## TiPt3Si3Ge (space group Pm), +1% uniaxial strain along [010]
DFT (PBE) results
mean atomic volume: 16.0 Å^3/atom

## LaAgPb5 (space group P4/mmm, no. 123)
DFT (r2SCAN) results
average DOS within approximately ±0.2 eV of the Fermi level: 0.425 states/eV per atom

## Sr2HfZrO6 (space group Pmm2)
MACE-MPA-0 (machine-learned potential) results
mean atomic volume: 14.6 Å^3/atom

## Na2O (space group Pn-3m, no. 224), lattice parameters set to Ag2O values
DFT (PBEsol) results
calculated band-gap energy: 0.76 eV

## FePtNi6 (space group Fm-3m, no. 225), (111) biaxial strain, ε = +1%
DFT (PBE) results
mean atomic volume: 11.9 Å^3/atom

## NiAs-type NiBi
DFT (PBEsol) results
mean atomic volume: 18.9 Å^3/atom

## CdSiO3 (space group Cm, no. 8)
SevenNet-0 (machine-learned potential) results
mean atomic volume: 11.6 Å^3/atom
expt.: CdSiO3 (P21/c): volume = 12.62 Å³/atom (293 K, diffraction)

## rhombohedral Sb (space group R-3m, no. 166)
DFT (PBEsol) results
lowest zone-centre optic mode frequency (negative when imaginary): 92.64 cm⁻¹

## fluorite-type NiSi2, (110) biaxial strain, ε = -1.6%
DFT (r2SCAN) results
average DOS within approximately ±0.2 eV of the Fermi level: 0.264 states/eV per atom
⟨vF⟩: 6.482 10⁵ m/s

## MnCoNi6 (space group Pmm2, no. 25), uniaxially strained by +2% along [010]
DFT (r2SCAN) results
net magnetic moment μ: 1.21 μ_B/atom

## SbBN2 (space group Pmmn, no. 59)
rev-vdW-DF2 results
mean atomic volume: 11.7 Å^3/atom

## Na2ZnTe2 (space group P2_1/c, no. 14)
HSE06@PBE results
calculated band-gap energy: 2.43 eV

## GaAs (space group P6_3mc, no. 186), lattice parameters set to InAs values
CHGNet 0.3.0 (machine-learned potential) results
lowest zone-centre optic mode frequency (negative when imaginary): 64.40 cm⁻¹

## MgZnBr4 (space group P2/m, no. 10), lattice parameters set to MgZnCl4 values
HSE06@PBE results
calculated band-gap energy: 4.46 eV

## In3BN4 (space group P3m1)
GFN1-xTB (tight binding) results
mean atomic volume: 14.4 Å^3/atom

## n = 2 Ruddlesden–Popper Sr3Ti2O7
DFT (PBEsol) results
harmonic mean of the directional hole effective masses: 1.341 m₀

## Mn5CoSiAs3 (space group Cmc21)
DFT (PBE) results
net magnetic moment μ: 1.11 μ_B/atom

## Cd3HgTe4 (space group Pm, no. 6), uniaxially strained by -1.5% along [010]
DFT (PBE) results
a-axis lattice constant: 7.679 angstrom
unit cell dimension b: 4.604 angstrom
unit-cell edge length c: 8.127 angstrom
mass per unit volume: 6.059 g/cc
average nearest-neighbor distance: 2.852 angstrom
shortest Cd–neighbor distance in the first coordination shell: 2.848 angstrom

## Hf2WGeO8 (space group P2)
DFT (PBEsol) results
calculated Eg^dir: 0.811 eV

## Pt4S7Te (space group R3m)
HSE06@PBE results
calculated band-gap energy: 1.35 eV

## β-Ge3N4, under uniaxial strain of +1.5% in the [1-100] direction, other dimensions fixed
PET-MAD-S 1.6+D3(BJ) (machine-learned potential) results
strain energy: 2.539 meV per atom
stress along the uniaxial loading direction (positive for tension): 4.468 GPa

## anti-Ruddlesden-Popper Sr4P2O (space group I4/mmm)
DFT (PBE) results
mean atomic volume: 26.7 Å^3/atom

## MgZrO3 (space group Pnma, no. 62)
MACE-MPA-0 (machine-learned potential) results
mean atomic volume: 11.9 Å^3/atom

## Sn3SiC4 (space group P-43m, no. 215), (001) biaxial strain, ε = -1.6%
DFT-LDA results
mass per unit volume: 6.519 g/cc
average nearest-neighbor distance: 1.991 angstrom
shortest Sn–neighbor distance in the first coordination shell: 2.137 angstrom
longest Sn–neighbour distance in the first coordination sphere: 2.141 angstrom
out-of-plane strain ε⊥ for the (001) orientation: 1.417 %

## ScAlO3 (space group P4/mbm, no. 127)
DFT (PBEsol) results
remark: doubtful: it includes the strain energy of another functional's geometry
energy per atom referenced to the R-3c structure: 136.7 meV per atom

## CdBiS2Cl, sheet
DFT (PBE) results
ionization potential: 5.90 eV

## YbTe (space group Fm-3m, no. 225)
DFT (PBE) results
remark: doubtful
mean atomic volume: 32.0 Å^3/atom
expt.: volume = 32.25 Å³/atom (diffraction)

## AgAlO2 (space group P6_3/mmc, no. 194), (0001) biaxial strain, ε = +1%
CHGNet 0.3.0 (machine-learned potential) results
strain energy: 1.777 meV per atom
half-trace of the in-plane stress tensor (compression negative): 2.607 GPa

## full-Heusler Ni2MnSn, (111) biaxial strain, ε = -2.25%
DFT (PBEsol) results
average DOS within approximately ±0.2 eV of the Fermi level: 0.646 states/eV per atom
⟨vF⟩: 4.389 10⁵ m/s
near-EF spin polarization: -28.78 %
maximum site-projected spin moment: 3.412 μ_B
strain energy: 13.77 meV per atom
half-trace of the in-plane stress tensor (compression negative): -7.351 GPa

## TiPtSi2 (space group Pmmm, no. 47), uniaxially strained by -2.4% along [010]
DFT (PBE) results
average DOS within approximately ±0.4 eV of the Fermi level: 0.549 states/eV per atom

## LiNbF3 (space group P6_3/mmc, no. 194)
DFT (PBE) results
compression modulus: 45 GPa

## ZnPbCl6, sheet
HSE06@PBE results
calculated band-gap energy: 3.02 eV